When CuAuRe2O8 (I-4) is calculated with DFT (PBEsol), the calculated minimum direct band gap is 0.775 eV.
We ran DFT (PBEsol) on magnesium titanate (MgTiO3) (R-3c) (pressurized to 6 GPa) and found that its calculated VBM–CBM gap is 2.40 eV. When MgTiO3 (R-3) at ambient pressure is measured, the band gap is 3.7 eV (298 K).
We ran DFT (PBE) on Hf2NbO6 (P-3m1) and found that its near-Fermi-level density of states (DOS, window half-width ≈ 0.2 eV) is 0.685 states/eV per atom.
When BiRu2AsO6 (R3) ((0001) biaxial strain, ε∥ = +1%, ε⊥ = 0) is calculated with DFT (PBEsol), the mean nearest-neighbour distance is 2.035 Å, the minimum distance from As to its nearest neighbors is 1.988 Å and the first-shell As bond distance (max.) is 1.988 Å.
We ran DFT-LDA on h-boron nitride (P6_3/mmc) and found that its calculated minimum direct band gap is 3.372 eV. In the lab, BN (hexagonal (layered), P63/mmc) shows a smallest direct gap of 6.42 eV (film, 300 K, photocurrent excitation spectroscopy).
When a sheet of GeBi2STe3 is calculated with DFT (PBE) (remark: doubtful), the electron affinity χ is 4.87 eV.
We ran PBE+D3(BJ) on an atomically thin sheet of Zn2PBr and found that its calculated minimum direct band gap is 0.405 eV.
We ran WC on an atomically thin sheet of GeBi2S2Te2 (uniaxially strained in-plane by +3.2%, normal to a shortest lattice vector) (remark: doubtful) and found that its electron affinity χ is 4.80 eV.
We ran SevenNet-l3i5 (machine-learned potential) on RbNaGeF6 (P3m1) and found that its frequency of the lowest Γ-point optical mode (negative values denote imaginary frequencies) is -77.94 1/cm.
We ran DFT (PBE) on Mg2SnGeO6 (R3) and found that its calculated minimum direct band gap is 3.390 eV.
When Cr2AlB2 MAB phase is calculated with PET-OMat-S (machine-learned potential), the V/N is 9.4 Å3/atom.
When PtAgRhAl (Pmmm) is calculated with DFT (r2SCAN), the ΔHf is -0.41 eV per atom.
When PrAlSn (I41md) (-3% biaxial strain in the (001) plane) is calculated with DFT (PBE), the V/N is 25.5 Å3/atom.
We ran DFT (PBEsol) on In2SbAs (P-4m2) and found that its ΔHf is -0.11 eV per atom.
When zinc aluminate (ZnAl2O4) (I4/mmm) is calculated with AM05 (remark: doubtful: it includes the strain energy of another functional's geometry), the ΔHf is -1.41 eV per atom. Experimentally, ZnAl2O4 (cubic, Fd-3m) has a formation enthalpy of -2067 kJ/mol.
When W2MoGe3Si3 (Cm) (-0.75% uniaxial strain parallel to [001]) is calculated with DFT (PBEsol), the first-shell W bond distance (max.) is 2.715 Å and the average lateral strain is 0.112 %.